Simulation summary

Pb₃Zn₃S₂Se₄ (P3m1, #156) was studied in DFT-HSE06, where its calculated min. direct gap equals 1.424 eV.
MgSn₅O₆ (P4mm, #99) (biaxial ε∥ = +1%, (001) plane) was studied in DFT (LDA), where its calculated min. direct gap equals 1.428 eV.
Within HSE03, Rh4Sb4SeS3 (R3) is found to have a calculated min. direct gap of 1.599 eV.
lithium thioantimonite (R3̄, #148) (biaxial ε∥ = -1%, (0001) plane) was studied in DFT-r2SCAN, where its calculated min. direct gap equals 2.693 eV.
HfZr₂Ti₂O₁₀ (R3m, #160) (at a pressure of 5 GPa) was studied in DFT-HSE06, where its calculated min. direct gap equals 3.375 eV.
Within DD-r2SCANH, hexagonal InGaO₃ (strained +2.25% in shear between [112̄0] and [0001]) is found to have a calculated min. direct gap of 4.347 eV. When unstrained InGaO3 (β-Ga2O3 type, C2/m) is measured, the band gap is 3.3 eV (approximate).
C₃H₆Cl₆Si₃ (P1̄, #2) (at a pressure of 0.5 GPa) was studied in HSE06+D3(BJ), where its calculated min. direct gap equals 6.722 eV and its directional harmonic mean hole mass ⟨1/mh*⟩⁻¹ equals 2.658 m0.
kesterite CZTSe was studied in HSEsol, where its calculated min. direct gap equals 0.707 eV. Experimentally, it has a band gap of 1.0 eV (kesterite, approximate value).
Within DD-RSH-CAM, KYIn₂Cl₆ (R3, #146) (strained +3% in shear between [11̄00] and [0001]) is found to have a calculated min. direct gap of 5.921 eV.
C2H9N11O8 (C2/c) (at 0.5 GPa) was studied in DD-r2SCANH, where its calculated min. direct gap equals 6.444 eV.
C12H8N4O2 (C2/m) was studied in HSE06+D3(BJ), where its calculated min. direct gap equals 2.376 eV.
Within DFT-HSE06, Ga₆NP₅ (P3m1, #156) ((0001) biaxial strain, ε∥ = +1%, ε⊥ = 0) is found to have a calculated min. direct gap of 0.416 eV.
Pb₅Se₃Te₂ (C2/m, #12) (at a pressure of 1.5 GPa) was studied in DFT-HSE06, where its calculated min. direct gap equals 0.880 eV.
Ga₅Al₃TeSe₇ (P3m1, #156) was studied in rev-vdW-DF2, where its calculated min. direct gap equals 0.417 eV.
MgCd2HgS4 (I-42m) (+1.6% uniaxial strain along [100], other dimensions held) was studied in revTPSS, where its calculated min. direct gap equals 1.277 eV.
Within DFT-HSE06, Sn₂AlTaO₆ (R3̄, #148) is found to have a calculated min. direct gap of 3.362 eV.
PdGeS₂Se (C2/m, #12) (biaxial ε∥ = +1.5%, (010) plane) was studied in DFT (LDA), where its calculated min. direct gap equals 1.167 eV.
Within r2SCAN+rVV10, C₈H₄N₂S₂ (P2₁/c, #14) (at a pressure of 4 GPa) is found to have a calculated min. direct gap of 2.825 eV.
Within HISS, C₂H₄O₂SSe (Pc, #7) is found to have a calculated min. direct gap of 5.198 eV and a directional harmonic mean hole mass ⟨1/mh*⟩⁻¹ of 1.682 m0.
Within DFT-HSE06, ThTlCuSe₃ (Cmcm, #63) is found to have a calculated min. direct gap of 2.510 eV and a median energy of optical transitions of 5.393 eV.
Within r2SCAN50, SbAlCl₆ (C2/m, #12) (biaxial ε∥ = -0.5%, (010) plane) is found to have a calculated min. direct gap of 7.132 eV.
C₄H₇BrClNS₂ (Cc, #9) was studied in DFT-HSE06, where its calculated min. direct gap equals 3.532 eV.
SeO2 (Pmc21) (+2% biaxial strain in the (010) plane) was studied in HSE06+D3, where its calculated min. direct gap equals 5.317 eV, its median energy of optical transitions equals 9.086 eV, its ΔE vs. the undeformed cell equals 2.197 meV per atom and its direction-averaged in-plane stress σip (positive for tension) equals 1.407 GPa.
C14H14N4S6 (P-1) was studied in r2SCAN+D3(BJ)-ATM, where its calculated min. direct gap equals 0.463 eV.
Sr₂Pb₄O₄BrCl₃ (P1, #1) ((001) biaxial strain, ε∥ = -3%, ε⊥ = 0) was studied in GW (G0W0 from r2SCAN), where its calculated min. direct gap equals 3.416 eV.
Within DSH, MgSc₂GeO₆ (R3, #146) (same cell size and shape as MgSc₂HfO₆) is found to have a calculated min. direct gap of 6.548 eV.
β-GaS (P63/mmc) (-1.5% uniaxial strain along [11-20]) was studied in r2SCAN0, where its calculated min. direct gap equals 3.923 eV. In experiments on unstrained GaS (P63/mmc), the smallest direct gap is 2.92 eV (modulated reflectance at room temperature).
MgCdS2 (P3m1) was studied in AM05, where its calculated min. direct gap equals 1.928 eV.
Within PBE0, Cu₂CdIn₂Se₅ (Cm, #8) (biaxial ε∥ = -1.6%, (001) plane) is found to have a calculated min. direct gap of 1.230 eV.
Al₆Ge₅ (R3̄c, #167) was studied in DFT-HSE06, where its calculated min. direct gap equals 1.177 eV.
Cs₂LiLuI₆ (Fm3̄m, #225) was studied in DFT-HSE06, where its calculated min. direct gap equals 4.347 eV.
Within DFT-HSE06, Ag₃TlZrS₄ (P4̄3m, #215) is found to have a calculated min. direct gap of 3.500 eV, an isotropic shear modulus μ (Hill approximation) of 7.69 GPa, a polycrystalline Young's modulus (Hill) of 21.38 GPa, a C11 of 55.33 GPa, a C12 of 21.26 GPa and a C44 of 4.22 GPa.